Simulation summary

As measured, Sr4Al6WO16 (I-43m) has a volume of 15.48 Å³/atom (diffraction). r2SCAN predicts that Sr4Al6WO16 [I-4] has a V/N of 16 Å³/atom.
r2SCAN+rVV10 predicts that Ga7AlSb4As4 [Pm] has a V/N of 25 Å³/atom.